Task: estimate the GGA-PBE result for AlTlI4 (space group #4).
Answer: formation energy from the elements -0.73 eV atom⁻¹

Task: estimate the r²SCAN result for PdBi (space group C2/m).
Answer: formation energy from the elements -0.23 eV atom⁻¹

Task: estimate the r²SCAN result for CoMnSb (space group #166).
Answer: formation energy from the elements -0.16 eV atom⁻¹

Task: estimate the r²SCAN result for Ga3Sr2 (space group #63).
Answer: formation energy from the elements -0.55 eV atom⁻¹

Task: estimate the r²SCAN+rVV10 result for U2AsSe (space group #15).
Answer: formation energy from the elements -1.30 eV atom⁻¹

Task: estimate the r²SCAN result for Fe5K3O10 (space group #8).
Answer: formation energy from the elements -1.63 eV atom⁻¹

Q: What does r²SCAN give for LaB2O4Cl (space group #5)?
A: The formation energy from the elements is -2.96 eV atom⁻¹.

Task: estimate the r²SCAN+U result for FeCuRbF7 (space group #38).
Answer: formation energy from the elements -2.38 eV atom⁻¹

Task: estimate the r²SCAN result for Ni4Co9Ca2K4Sb (space group #140).
Answer: formation energy from the elements 0.03 eV atom⁻¹

Q: What does r²SCAN give for indium(III) antimonide (InSb) (space group #71)?
A: The formation energy from the elements is -0.03 eV atom⁻¹.
In experiments on InSb (F-43m), the formation enthalpy is -7.44 kcal/mol (298 K).

Task: estimate the r²SCAN result for BaNi3V2O10H2 (space group #166).
Answer: formation energy from the elements -2.05 eV atom⁻¹

Task: estimate the r²SCAN result for Ni4WTa3 (space group #123).
Answer: formation energy from the elements -0.24 eV atom⁻¹

Task: estimate the rev-vdW-DF2 result for Rb2C6I (space group P-3m1).
Answer: formation energy from the elements -0.34 eV atom⁻¹

Task: estimate the r²SCAN result for InPt2Ca (space group #51).
Answer: formation energy from the elements -0.79 eV atom⁻¹

Q: What does HSE06 give for chalcopyrite LiInTe2 (space group I-42d)?
A: The formation energy from the elements is -0.77 eV atom⁻¹.

Task: estimate the GGA-PBE result for SnCrCs2Cl6 (space group #225).
Answer: formation energy from the elements -1.46 eV atom⁻¹

Q: What does r²SCAN give for Bi3Ga2K (space group #113)?
A: The formation energy from the elements is -0.18 eV atom⁻¹.

Q: What does GGA-PBEsol give for K2PH2 (space group #44)?
A: The formation energy from the elements is -0.25 eV atom⁻¹.

Task: estimate the r²SCAN result for CuMn6Rb2P5 (space group #107).
Answer: formation energy from the elements -0.55 eV atom⁻¹

Q: What does GGA-PBE give for C16 Zr2Ni (space group I4/mcm)?
A: The formation energy from the elements is -0.34 eV atom⁻¹.
When Zr2Ni (I4/mcm) is measured, the formation enthalpy is -93.5 kJ/mol, or -0.323 eV per atom (by direct synthesis calorimetry).

Task: estimate the r²SCAN+U result for Ca2Fe2Mo3O9 (space group Cm).
Answer: formation energy from the elements -2.20 eV atom⁻¹

Task: estimate the r²SCAN result for Sn4RuMg (space group #140).
Answer: formation energy from the elements -0.17 eV atom⁻¹

Task: estimate the r²SCAN result for RhPt2PdO6 (space group #65).
Answer: formation energy from the elements -0.58 eV atom⁻¹

Q: What does r²SCAN give for iron tetrafluoride (FeF4) (space group #65)?
A: The formation energy from the elements is -2.13 eV atom⁻¹.

Q: What does r²SCAN+rVV10 give for TeF4 (space group P212121)?
A: The formation energy from the elements is -2.24 eV atom⁻¹.
In the lab, it shows a formation enthalpy of -1032.2 kJ/mol (298 K).

Q: What does r²SCAN give for TcTi2 (space group #139)?
A: The formation energy from the elements is -0.40 eV atom⁻¹.

Task: estimate the GGA-PBE result for copper(II) dichromate (CuCr2O7) (space group #15).
Answer: formation energy from the elements -1.47 eV atom⁻¹

Q: What does r²SCAN give for BiCaO2Br (space group #11)?
A: The formation energy from the elements is -2.12 eV atom⁻¹.

Task: estimate the r²SCAN0 result for potassium hexafluorotantalate (KTaF6) (space group #166).
Answer: formation energy from the elements -3.58 eV atom⁻¹

Q: What does GGA-PBE give for Ca3SbN (space group #221)?
A: The formation energy from the elements is -1.10 eV atom⁻¹.

Task: estimate the r²SCAN result for MnSrSb2 (space group #129).
Answer: formation energy from the elements -0.76 eV atom⁻¹

Task: estimate the r²SCAN result for PdZrSi (space group #62).
Answer: formation energy from the elements -1.04 eV atom⁻¹